Computed values

In the lab, BaFI (P4/nmm) shows a volume of 28.74 Å³/atom (diffraction).
Task: estimate the PBEsol result for matlockite-type BaFI.
Answer: volume 28 Å³ per atom

Q: What does HSE06 give for the (100) surface of HfCo2B2 (I4/mmm) (3.4 Å film)?
A: The density of states within about 0.2 eV of the Fermi level is 0.509 states/eV per atom.

Q: What does HSE06 give for a neutral O vacancy (site 1 of 8) in MgZn3W4O16 (P2) (24-atom cell)?
A: The calculated widest gap near the Fermi level is 2.588 eV, the calculated gap between filled and empty levels is 1.315 eV, the net spin moment of the cell is 2 μB and the largest spin moment on one atom is 0.641 μB.

Task: estimate the WC result for a Bi_{i} (q = 0) center in intermetallic LaSnBi2 (P4/mmm, tetragonal) (supercell size: 32 atoms, reference: pure elements) (remark: doubtful: it includes the strain energy of another functional's geometry).
Answer: formation energy 1.5 eV

Q: What does vdW-DF2 give for the (10-10) surface of Ti6Pb2O (P-3m1) (15.4 Å film)?
A: The work function is 4.3 eV.

Q: What does HSE06 give for the (11-20) face of intermetallic RuNi (P3m1, trigonal) (thickness t = 6.6 Å)?
A: The work function is 4.5 eV.

Q: What does PBEsol give for Sr6Se2Te3S (Cm, monoclinic) (remark: doubtful: it relaxed to a cell whose proportions differ from the given one's by over 8%)?
A: The volume is 32 Å³ per atom.

Task: estimate the r2SCAN+rVV10 result for a Br_{I} center (site 1 of 2) in cobalt iodide (CoI3) (C2/m, monoclinic) (substituted fraction x = 1/24).
Answer: lattice constant a 6.638 Å, lattice constant b 11.45 Å, lattice constant c 6.792 Å, mean distance from the doped site to its 2 nearest neighbours 2.445 Å and change in volume per atom -0.551 %

Task: estimate the r2SCAN result for a v_{Sr} (q = 0) center in strontium lead sulfide (SrPb3S4) (Cmmm, orthorhombic) (supercell size: 32 atoms, reference: pure elements).
Answer: formation energy 6.6 eV

Q: What does HSE03 give for the (111) face of intermetallic Ba2Sr6Au (Fm-3m, cubic) (thickness t = 14.1 Å) (remark: doubtful: it includes the strain energy of another functional's geometry)?
A: The surface energy is 0.3 J/m².

Task: estimate the SevenNet-l3i5 (machine-learned potential) result for intermetallic RuCo6 (R-3, rhombohedral).
Answer: bulk modulus 208 GPa

Task: estimate the LDA result for iron aluminum silicide (Fe3AlSi2) (P6/mmm, hexagonal).
Answer: density of states within about 0.4 eV of the Fermi level 0.711 states/eV per atom, spin polarisation near the Fermi level -48.47 %, largest spin moment on one atom 1.305 μB, magnetocrystalline anisotropy (positive for an easy axis) 0.119 meV/atom, magnetocrystalline anisotropy per volume (positive for an easy axis) 1.501 MJ/m³ and orbital moment of the most magnetic element 0.052 μB

Task: estimate the PBEsol result for a H_{i} (q = 0) center in rocksalt PbPo (Po-rich limit, 32-atom supercell).
Answer: formation energy 1.5 eV

Q: What does r2SCAN+D3(BJ) give for a sheet of W4MoS6Te4 (Cm) (1 layer) (remark: doubtful)?
A: The electron affinity is 3.5 eV.

Task: estimate the optB88-vdW result for the (110) surface of TaW4Ir5 (P4/mmm) (5.9 Å film).
Answer: work function 4.6 eV

Q: What does HSE03 give for a N_{O} center (3-fold site) in a sheet of MnTeMoO6 (substituted fraction x = 1/24) (remark: not the ground state; doubtful)?
A: The ionization energy is 6.7 eV.